Calculated properties

Crystal & Symmetry & Case & experimental value & Method & Remark & Result \\
\hline
tetragonal Ti$_{2}$CO$_{2}$ & I$\bar{4}$m2, tetragonal & (100) face, 9.8 Å thick layer & - & GGA-PBEsol & - & surface energy per unit area 1.04 J/m² \\
WO3 & P4/nmm & - & volume = 13.83 Å³/atom (diffraction) & SevenNet-0 (machine-learned potential) & - & cell volume per atom 14.4 Å³/atom \\
tetragonal RuNiSi$_{4}$ (ruthenium nickel silicide) & P4/mmm, tetragonal & (101) face, 6.4 Å thick layer & - & r²SCAN & - & electron work function 5.15 eV \\
TaNbP2 & Imm2 & Si substituting for P (next to 4 Nb and 2 Ta), 1 in 18 & - & GGA-PBEsol & - & calculated E$_{LUMO}$ − E$_{HOMO}$ 0.000 eV \\
rhombohedral SnAlInGeO$_{6}$ & R3, rhombohedral & - & - & GGA-PBE & - & m$_{e}$* 1.13 mₑ \\
tetragonal Cd$_{2}$HgTe$_{3}$ (cadmium mercury telluride) & I$\bar{4}$m2, tetragonal & (100) face, 4.7 Å thick layer & - & WC & - & E$_{vac}$ − E$_{CBM}$ 3.84 eV \\
monoclinic TaSbO$_{5}$ & Pm, monoclinic & - & - & GGA-PBEsol & - & unit-cell parameter a 3.865 angstrom; unit-cell edge length b 3.835 angstrom; unit-cell parameter c 6.744 angstrom; density 6.585 g cm⁻³; mean nearest-neighbor separation 1.924 angstrom; mean Ta–neighbor distance (6 nearest neighbors) 1.993 angstrom \\
rhombohedral CoNiSi$_{4}$ (cobalt nickel silicide) & R$\bar{3}$m, rhombohedral & (11$\bar{2}$0) face, 7.5 Å thick layer & - & WC & - & average DOS within approximately ±0.2 eV of the Fermi level 0.389 states/eV per atom \\
tetragonal Fe$_{2}$PtNi$_{3}$ intermetallic & P4/mmm, tetragonal & (110) face, 3.6 Å thick layer & - & WC & - & average DOS within approximately ±0.2 eV of the Fermi level 1.094 states/eV per atom; spin polarization near E$_{F}$ -65.40 %; maximum local spin moment 3.064 μ_B \\
orthorhombic CoTe$_{2}$ & - & (001) face, 5.9 Å thick layer & - & GGA-PBE & - & electron work function 4.72 eV \\
orthorhombic InScN$_{2}$ (indium scandium nitride) & Pmmn, orthorhombic & - & - & GGA-PBE & - & enthalpy of formation -0.95 eV/atom \\
rhombohedral Sb$_{2}$Se$_{2}$Te & R3m, rhombohedral & two-dimensional crystal, 3 ML & - & r2SCAN+D3(BJ) & doubtful & ionization potential 5.48 eV \\
tetragonal Sr$_{2}$ZrTiO$_{6}$ (strontium zirconium titanium oxide) & P4/mmm, tetragonal & - & - & SevenNet-0 (machine-learned potential) & - & cell volume per atom 13.5 Å³/atom \\
monoclinic GeSiO$_{4}$ & C2, monoclinic & (001) face, 12.7 Å thick layer & - & PBE+D3(BJ) & - & calculated E$_{g}$ (direct) 2.872 eV \\
orthorhombic SnSeS & Imma, orthorhombic & (110) face, 5.4 Å thick layer & - & PBE+D3(BJ) & - & ionization potential 5.71 eV \\
rhombohedral NiAl$_{6}$ intermetallic & R$\bar{3}$m, rhombohedral & (11$\bar{2}$0) face, 5.6 Å thick layer & - & GGA-PBEsol & - & electron work function 4.25 eV \\